Simulation summary

| formula | symmetry | system | theory | remark | result | experimental value |
|---|---|---|---|---|---|---|
| WRu2Zn intermetallic | Fm-3m | under 2.5 GPa pressure | r2SCAN | - | DOS near EF (about ±0.2 eV) 0.119 states/eV per atom | - |
| silver antimonide Ag3Sb | Pmmn | (010)-plane biaxial strain: +2.25%, cell clamped out of plane | r2SCAN | - | DOS near EF (about ±0.2 eV) 0.196 states/eV per atom; strain energy 10.20 meV per atom; average in-plane stress (tensile positive) 3.511 GPa | - |
| CaIr2SiGe | I4mm | +2% biaxial strain in the (100) plane | r2SCAN | - | DOS near EF (about ±0.2 eV) 0.257 states/eV per atom; strain energy 10.57 meV per atom; average in-plane stress (tensile positive) 4.721 GPa | - |
| Mg2Pd3Zn | P4/mmm | - | PBEsol | - | DOS near EF (about ±0.2 eV) 0.276 states/eV per atom; Hill-averaged shear modulus GH 48.66 GPa; Young's modulus (Voigt–Reuss–Hill average) 128.7 GPa; C11 186.1 GPa; C12 74.89 GPa; C13 105.5 GPa | - |
| Pt2Al intermetallic | Fm-3m | at the lattice parameters of Au2Al | HSE06 | - | DOS near EF (about ±0.2 eV) 0.206 states/eV per atom; mean Fermi speed 12.75 10⁵ m/s | - |
| CaZr2Ag2 intermetallic | I4/mmm | - | r2SCAN | - | DOS near EF (about ±0.2 eV) 1.036 states/eV per atom; ħω_p (directional average) 3.824 eV; free-carrier plasma energy in the ab plane 4.126 eV; unscreened plasma frequency along c 3.132 eV; ⟨ρλ⟩ (orientational average) 13.28 10⁻¹⁶ Ω m²; ρλ figure of merit for basal-plane transport 11.95 10⁻¹⁶ Ω m² | - |
| S4 Se2 Ti2 Zr1 | P3m1 | -0.5% (0001) biaxial strain | v2-sregTM | - | DOS near EF (about ±0.2 eV) 0.144 states/eV per atom | - |
| Hg1 Pb4 Se4 Te1 | I4/m | - | TM | - | DOS near EF (about ±0.2 eV) 0.140 states/eV per atom | - |
| La3Ga2 intermetallic | I4/mmm | -1.5% (001) biaxial strain | HSEsol | doubtful: it relaxed to a cell whose proportions differ from the given one's by over 8% | DOS near EF (about ±0.2 eV) 0.813 states/eV per atom; strain energy -4.782 meV per atom; average in-plane stress (tensile positive) 0.374 GPa | - |
| Pt6AuMn intermetallic | Fm-3m | - | r2SCAN | not the ground state; doubtful | DOS near EF (about ±0.2 eV) 0.840 states/eV per atom | - |
| RuRh2Pt intermetallic | I4/mmm | - | r2SCAN | - | DOS near EF (about ±0.2 eV) 1.089 states/eV per atom; mean Fermi speed 4.820 10⁵ m/s; ħω_p (directional average) 7.786 eV; free-carrier plasma energy in the ab plane 8.312 eV; unscreened plasma frequency along c 6.611 eV; ⟨ρλ⟩ (orientational average) 4.720 10⁻¹⁶ Ω m² | - |
| AgCuZn4 intermetallic | C2/m | - | PBEsol | - | DOS near EF (about ±0.2 eV) 0.226 states/eV per atom; Hill-averaged shear modulus GH 31.97 GPa; Young's modulus (Voigt–Reuss–Hill average) 87.80 GPa; ħω_p (directional average) 8.846 eV; ⟨ρλ⟩ (orientational average) 8.867 10⁻¹⁶ Ω m²; Voigt-Reuss-Hill Poisson ratio ν_VRH 0.373 | - |
| fct CoPt | - | [110] axis strained uniaxially by -2.4% | PBEsol | - | DOS near EF (about ±0.2 eV) 1.064 states/eV per atom; mean Fermi speed 4.047 10⁵ m/s; spin polarization ratio near the Fermi energy -60.46 %; maximum local spin moment 1.857 μB; strain energy 5.377 meV per atom; uniaxial stress σ (positive in tension) -5.455 GPa | CoPt (P4/mmm): ordered moment 1.7 μB (for Co, on a powder) |
| Ca2AuNi2 intermetallic | Immm | at the lattice parameters of Ca2RhNi2 | TM | - | DOS near EF (about ±0.2 eV) 0.569 states/eV per atom | - |
| RuCoNiAl3 | P4mm | -1% biaxial strain in the (001) plane | r²SCAN+rVV10 | - | DOS near EF (about ±0.2 eV) 0.346 states/eV per atom; strain energy 2.722 meV per atom; average in-plane stress (tensile positive) -3.706 GPa | - |
| ScPt2Zn intermetallic | I4/mmm | - | r²SCAN+SOC | - | DOS near EF (about ±0.2 eV) 0.294 states/eV per atom; mean Fermi speed 7.155 10⁵ m/s | - |
| ZnRh2Pt | I4/mmm | - | AM05 | doubtful: the average over energy may be far from the value at the Fermi level itself, and can even change the other way | DOS near EF (about ±0.2 eV) 1.051 states/eV per atom | - |
| Zr3IrRhNiAl3 | P-6 | - | HSE06 | - | DOS near EF (about ±0.2 eV) 0.368 states/eV per atom | - |
| Nb8Ag intermetallic | I4/mmm | -1% (001) biaxial strain | r2SCAN | - | DOS near EF (about ±0.2 eV) 0.923 states/eV per atom; strain energy 2.658 meV per atom; average in-plane stress (tensile positive) -2.485 GPa | - |
| barium iridium oxide Ba2IrO4 | I4/mmm | +1% (110) biaxial strain | r2SCAN | - | DOS near EF (about ±0.2 eV) 0.511 states/eV per atom; strain energy 2.014 meV per atom; average in-plane stress (tensile positive) 2.037 GPa | - |
| tantalum titanium niobium silicide TaTiNb4Si4 | P4/m | +1% (001) biaxial strain | r2SCAN | - | DOS near EF (about ±0.2 eV) 0.518 states/eV per atom; strain energy 3.851 meV per atom; average in-plane stress (tensile positive) 3.787 GPa | - |
| S1 Ta6 Te3 | Amm2 | [010] axis strained uniaxially by -2% | r²SCAN+D3(BJ) | - | DOS near EF (about ±0.2 eV) 0.567 states/eV per atom; strain energy 5.704 meV per atom; uniaxial stress σ (positive in tension) -4.398 GPa | - |
| Mg5Ni | P4/mmm | - | LDA | - | DOS near EF (about ±0.2 eV) 0.442 states/eV per atom | - |
| SnZn3Te4 | P-43m | - | BLYP | - | DOS near EF (about ±0.2 eV) 0.209 states/eV per atom | - |